| Formula | Symmetry | Case | Theory | Remark | Result | experiment |
|---|---|---|---|---|---|---|
| potassium iodate | #146 | - | r2SCAN | - | calculated density 4.00 g/cm³; formation energy with respect to competing phases -95 meV per atom; cohesive energy E_c 3.12 eV atom⁻¹ | KIO3 (P1): density 3930 kg/m³, or 3.93 g/cm³ (305 K) |
| LuSeF | Pmmn | - | r2SCAN+D4 | - | static dielectric constant κ 10.4 | - |
| aluminum tantalate | #12 | - | r2SCAN, of the electrons alone, at long wavelengths | - | real part of the refractive index 1.910; linear birefringence 0.087 | - |
| Bi4Hf3Pd4 | #121 | - | r2SCAN | - | calculated density 11.29 g/cm³; formation energy with respect to competing phases -8 meV per atom; cohesive energy E_c 4.57 eV atom⁻¹ | - |
| AuCu3-type LuPd3 | - | - | r2SCAN | - | calculated density 12.36 g/cm³; formation energy with respect to competing phases -156 meV per atom; cohesive energy E_c 5.08 eV atom⁻¹; D(E_F) 0.50 per eV per atom | - |
| Br2CsH | #140 | - | r2SCAN+rVV10 | - | calculated density 3.65 g/cm³; formation energy with respect to competing phases -5 meV per atom; cohesive energy E_c 2.71 eV atom⁻¹ | - |
| FeB-type hafnium monoboride | #62 | - | r2SCAN | - | volume per atom 12.9 A^3/atom | - |
| tellurium dioxide | #113 | - | r2SCAN | - | calculated density 5.00 g/cm³; formation energy with respect to competing phases 6 meV per atom; cohesive energy E_c 3.70 eV atom⁻¹ | TeO2 (P41212): cohesive energy 3.57 eV per atom (heats of formation); TeO2 (paratellurite, P41212): density 5.9 g/cm³ (single crystal, 293 K) |
| Ga2S6SiSr | #1 | - | r2SCAN+rVV10 | without LO-TO splitting | highest phonon wavenumber at q = 0 (without LO–TO splitting) 547 cm⁻¹ | - |
| BaHfN2 | #129 | - | HSE06 | - | calculated minimum direct band gap 2.32 eV | smallest direct gap 2.18 eV (298 K, diffuse reflectance) |
| sodium lanthanum oxide | #141 | - | r2SCAN+rVV10 | - | volume per atom 16.2 A^3/atom | - |
| Lu6PtCl10 | P-1 | - | r2SCAN+rVV10 | - | calculated density 6.02 g/cm³; formation energy with respect to competing phases 60 meV per atom; cohesive energy E_c 4.93 eV atom⁻¹ | - |
| GeO4Tl2Zn | #82 | - | r2SCAN | - | volume per atom 16.1 A^3/atom | - |
| rock-salt strontium sulfide | #225 | - | r2SCAN | - | r2SCAN product of volumetric thermal expansion coefficient and isothermal bulk modulus at 300 K 2.01 MPa/K; (∂T/∂P)_S at 300 K (r2SCAN) 8.2 K/GPa | - |
| GeMg2Ru2 | #127 | - | r2SCAN | - | calculated density 6.46 g/cm³; formation energy with respect to competing phases 27 meV per atom; cohesive energy E_c 4.22 eV atom⁻¹; D(E_F) 0.46 per eV per atom | - |
| InSbTl2 | #129 | - | r2SCAN | - | calculated density 8.94 g/cm³; formation energy with respect to competing phases 120 meV per atom; D(E_F) 0.27 per eV per atom | - |
| Cl3H3MgS | #160 | - | time-dependent LDA | - | main EELS peak energy (TDDFT) 20.7 eV | - |
| PaNiGa | F-43m | temperature: 300 | Boltzmann equation in PET-OMat (on a structure that the potential relaxed and DFT didn't) | - | directionally averaged lattice contribution to the thermal conductivity at 300 K (MLFF + BTE) 6.00 W m-1 K-1; lattice thermal conductivity along the most conductive direction at 300 K from the Boltzmann transport equation with a machine-learned potential 6.00 W m-1 K-1; phonon thermal conductivity κ_ph in the direction where it is lowest, from the Boltzmann equation with an ML potential at 300 K 6.00 W m-1 K-1; anisotropy factor κ_lat(max)/κ_lat(min) at T = 300 K from the BTE with MLIP force constants 1.00; mean phonon thermal conductivity κ_ph at 300 K for isotopically pure material (Boltzmann transport, machine-learned force field) 6.10 W m-1 K-1; average phonon linewidth as a percentage of frequency at 300 K from a BTE calculation with a machine learning potential (MLP) 1.5 % | - |
| As4Ba2In2Mg | #21 | - | HSE06 | - | calculated minimum direct band gap 0.81 eV; calculated density 5.42 g/cm³ | - |
| GeMoSi | #139 | - | r2SCAN | - | volume per atom 15.1 A^3/atom | - |
| In2MgP4Sn | #31 | - | r2SCAN+rVV10 with independent particles and r2SCAN+rVV10's gap, at long wavelengths | - | static birefringence Δn (IPA) 0.042; n(0) (IPA) 3.01 | - |
| magnesium phosphate | #146 | - | r2SCAN | - | volume per atom 13.2 A^3/atom | Mg3(PO4)2 (P21/c): volume 12.18 Å³/atom (diffraction) |
| LiMoN3Sr | #33 | - | r2SCAN | - | formation enthalpy -0.92 eV atom⁻¹ | - |
| BaFO3V | #62 | - | r2SCAN | - | calculated density 4.96 g/cm³; formation energy with respect to competing phases 34 meV per atom | - |
| 1T-RhTe2 | P-3m1 | - | r2SCAN+rVV10, for the best-conducting or the mean polarisation | - | lowest plasmon excitation energy (polarization-averaged or polarized along the best-conducting direction) 19.30 eV | - |
| AgCl4Cs2 | #139 | - | vdW-DF3-opt2 | - | formation enthalpy -1.54 eV atom⁻¹ | - |
| HKO3Ti | #51 | - | r2SCAN | - | calculated density 3.54 g/cm³; cohesive energy E_c 5.04 eV atom⁻¹ | - |
| Al2GaRe | #136 | - | r2SCAN | - | volume per atom 18.4 A^3/atom | - |
| B2 YRh | Pm-3m | - | phonons alone in PBEsol, at 300 K | - | electron mean free path λ (300 K) 23.5 nm | - |
| KNaO3Ti | #15 | - | r2SCAN | - | volume per atom 14.2 A^3/atom | - |
| NiAs-type nickel bismuthide | #194 | - | r2SCAN+rVV10, from the Fermi surface | - | mean free-carrier plasma frequency ω_pl 6.44 eV | - |
| FSb2SeSr | #12 | - | r2SCAN+rVV10 | - | volume per atom 25.3 A^3/atom | - |